When YAuAl [No. 216] is calculated with MACE-MPA-0 (machine-learned potential), the volume is 24.5 A^3/atom.

We ran PBEsol on ordered Ta₀.₅Nb₀.₅P [No. 44] (+3% equibiaxial strain in (100)) and found that its volume is 16.1 A^3/atom.

We ran PBEsol on In₃As₂Sb [No. 156] ([112̄0] axis strained uniaxially by +1.5%) and found that its volume is 30.5 A^3/atom.

When ordered Ba₀.₅Sr₀.₅RuO₃ [No. 44] is calculated with SevenNet-l3i5 (machine-learned potential), the volume is 13.1 A^3/atom.

When Ti₂ZrSnO₈ [No. 82] ([001] axis strained uniaxially by +1.2%) is calculated with PBEsol, the volume is 10.7 A^3/atom.

When TaGeSi [I4mm] (+0.75% biaxial strain in the (001) plane) is calculated with PET-OMAD-S (machine-learned potential), the volume is 15.3 A^3/atom.

When NaLaZr₂O₆ [No. 123] (pressure: 12 GPa) is calculated with r2SCAN, the volume is 13.1 A^3/atom.

When In₂PBr [No. 187] is calculated with rev-vdW-DF2, the volume is 35.1 A^3/atom.

When ordered LiTa₀.₅Nb₀.₅O₃ [No. 148] (+0.8% equibiaxial strain in (0001)) is calculated with SevenNet-l3i5 (machine-learned potential), the volume is 11.1 A^3/atom.

In the lab, unstrained ZrGeO4 (I41/a) shows a volume of 10.41 Å³/atom (diffraction). When ZrGeO₄ [No. 119] (+1.5% equibiaxial strain in (110)) is calculated with LDA, the volume is 12.3 A^3/atom.

In experiments on PbVO3 (P4mm), the volume is 13.45 Å³/atom (90 K, diffraction). We ran PBEsol on PbVO₃ [No. 99] and found that its volume is 13.3 A^3/atom.

We ran PBE on Sr₂NbSnO₆ [No. 123] and found that its volume is 13.9 A^3/atom.

Experimentally, unstrained ZnS (P63mc) has a volume of 19.81 Å³/atom (diffraction). When 2H-ZnS (+1% equibiaxial strain in (0001)) is calculated with PBE, the volume is 20.5 A^3/atom.

We ran PBEsol on Ag₂MnSnS₄ [No. 121] and found that its volume is 22.6 A^3/atom.

We ran PBEsol on ordered Hf₀.₂₅Zr₀.₂₅Ti₀.₅O₂ [No. 21] ([001] axis strained uniaxially by +0.8%) and found that its volume is 12.7 A^3/atom.

When AlIn₅As₆ [No. 8] is calculated with PET-OMAD-S (machine-learned potential), the volume is 27.3 A^3/atom.

We ran PET-OMat-S+D3(BJ) (machine-learned potential) on ordered MoSe₀.₇₅S₁.₂₅ [No. 8] (-2.4% equibiaxial strain in (100)) and found that its volume is 17.6 A^3/atom.

We ran PET-OMat-S (machine-learned potential) on spinel CoNi₂S₄ (pressure: 4 GPa) and found that its volume is 14.3 A^3/atom.

When ordered W₀.₅Mo₀.₅PCl [No. 187] is calculated with PBE+D3(BJ), the volume is 16.7 A^3/atom.

We ran PBE on LaPbAlNbO₆ [No. 216] (pressure: 20 GPa) and found that its volume is 11.2 A^3/atom.

We ran BLYP on ordered W₀.₅Mo₀.₅ [No. 11] and found that its volume is 16.6 A^3/atom.

When AgAl3 [P4/mmm] (-2% biaxial strain in the (001) plane) is calculated with PBE, the volume is 16.2 A^3/atom.

Experiment gives BP (F-43m) a volume of 11.68 Å³/atom (diffraction). When BP [No. 187] is calculated with GFN1-xTB (tight binding), the volume is 11.0 A^3/atom.

When Hf₂WC₃ [No. 139] is calculated with optB88-vdW, the volume is 11.7 A^3/atom.